zirconium nickel tin half-Heusler was studied in r2SCAN+D4, where its isotropic shear modulus equals 82.3 GPa, its isotropic Young's modulus equals 205 GPa, its isotropic Poisson's ratio equals 0.245, its elastic constant C11 equals 262 GPa, its elastic constant C12 equals 70.4 GPa and its elastic constant C13 equals 70.4 GPa. When it is measured, the shear modulus is 85 GPa (half-Heusler, isotropic polycrystal, printed as c44, RUS), the Young's modulus is 214 GPa (half-Heusler, polycrystal, RUS) and the Poisson's ratio is 0.262 (half-Heusler, polycrystal, RUS). Within PBE0, the lithium zinc tin selenide Li₂ZnSnSe₄ (Pc, monoclinic) is found to have a computed band gap of 3.3 eV. Experimentally, Li2ZnSnSe4 (Pc) has a band gap of 2.0 eV (powder, diffuse reflectance). olivine magnesium orthosilicate was studied in r²SCAN, where its energy of formation equals -3.1 eV per atom. Measurements on Mg2SiO4 (Pnma) find a formation enthalpy of -2178 kJ/mol (forsterite, 298 K). A15 PbNb₃ was studied in r²SCAN, where its net moment equals 0.0 μB per atom. cubic spinel zinc gallate was studied in optB86b-vdW, where its elastic constant C33 equals 244 GPa, its elastic constant C44 equals 109 GPa and its elastic constant C66 equals 109 GPa. Within PBE+D3, CrB-type nickel monoboride is found to have a volume of 8 Å³ per atom. As measured, NiB (Cmcm) has a volume of 8.02 Å³/atom (diffraction). Ti₂Na₂As₂O (I4/mmm, tetragonal) was studied in r²SCAN, where its volume equals 18 Å³ per atom. MnP-type cobalt monophosphide was studied in BLYP, where its energy of formation equals -0.4 eV per atom. When it is measured, the formation enthalpy is -34 kcal/mol (298 K). Within HSE06+D3, tetragonal tungsten disilicide (I4/mmm, tetragonal) is found to have an energy of formation of -0.5 eV per atom. In the lab, it shows a formation enthalpy of -92.885 kJ/mol. cubic iron germanide was studied in r2SCAN+D3, where its energy of formation equals 0.1 eV per atom. goslarite (ZnSO₄·7H₂O) was studied in PBE, where its isotropic shear modulus equals 11.5 GPa, its isotropic Young's modulus equals 29.9 GPa, its isotropic Poisson's ratio equals 0.296, its elastic constant C11 equals 38.4 GPa, its elastic constant C12 equals 19.0 GPa and its elastic constant C13 equals 17.6 GPa. Within RPBE, rock salt lithium chloride (Fm3̄m, cubic) is found to have a TO phonon at Γ of 130 cm⁻¹. Measurements on LiCl (Fm-3m) find a zone-centre TO phonon of 191 cm⁻¹ (infrared reflectivity oscillator fit). Within rev-vdW-DF2, BeTe (beryllium telluride) (F4̄3m, cubic) is found to have an elastic constant C33 of 96.8 GPa, an elastic constant C44 of 49.8 GPa and an elastic constant C66 of 49.8 GPa. K₃B₆O₁₀Br (R3m, rhombohedral) (geometry optimized with r2SCAN) was studied in HSE06 with spin-orbit coupling, where its computed band gap equals 6.5 eV. Within AM05, BiMn2O5 (Pbam) is found to have a lattice constant a of 7.460 Å, a lattice constant b of 8.537 Å and a lattice constant c of 5.692 Å. In the lab, it shows a = 7.54, b = 8.534, c = 5.766 Å (diffraction, on the paper's own axes). calcium magnesium orthosilicate olivine was studied in r2SCANh, where its bulk modulus equals 113 GPa. As measured, it has a bulk modulus of 113 GPa (olivine, single crystal, 300 K, isothermal, K' fixed at 4, natural sample with minor Fe, high-pressure X-ray diffraction). Bi₃O₄Cl (C2/c, monoclinic) was studied in LDA, where its volume equals 17 Å³ per atom. Experiment gives Bi3O4Cl (C2/c) a volume of 18.66 Å³/atom (293 K, diffraction). cubic Laves phase lanthanum dialuminide was studied in SCAN, where its isotropic shear modulus equals 46.5 GPa, its isotropic Young's modulus equals 114 GPa, its isotropic Poisson's ratio equals 0.228, its elastic constant C11 equals 146 GPa, its elastic constant C12 equals 31.8 GPa and its elastic constant C13 equals 31.8 GPa. Measurements on it find a C11 of 144 GPa. Within revPBE, Ni₂P (dinickel phosphide) (P6̄2m, hexagonal) is found to have a lattice constant a of 5.904 Å and a lattice constant c of 3.397 Å. In experiments on it, a = 5.853 Å (Fe2P type, XRD). 2H-tungsten diselenide was studied in PBE0, where its computed band gap equals 2.6 eV. In experiments on it, the band gap is 1.2 eV (indirect). cotunnite-type PbBr2 (Pnma) was studied in PBE, where its energy of formation equals -0.9 eV per atom. Experiment gives it a formation enthalpy of -277.4 kJ/mol, or -0.9584 eV/atom (298 K). In₄Te₃ (tetraindium tritelluride) (Pnnm, orthorhombic) was studied in r²SCAN, where its energy of formation equals -0.4 eV per atom. When In4Te3 (Pnnm) is measured, the formation enthalpy is -0.3487 eV/atom (powder, 298.15 K, bomb calorimetry of the reaction with Te to InTe). kotoite-type nickel orthoborate was studied in r2SCAN0, where its lattice constant a equals 4.442 Å, its lattice constant b equals 5.374 Å and its lattice constant c equals 8.263 Å. As measured, Ni3(BO3)2 (Pnnm) has a = 4.459, b = 5.396, c = 8.297 Å (diffraction, on the paper's own axes). the cesium dysprosium zinc telluride CsDyZnTe₃ (Cmcm, orthorhombic) was studied in PBE+D3, where its lattice constant a equals 4.353 Å, its lattice constant b equals 16.709 Å and its lattice constant c equals 11.531 Å. Experiment gives CsDyZnTe3 (Cmcm) a = 4.384, b = 16.709, c = 11.619 Å (153 K, diffraction, on the paper's own axes).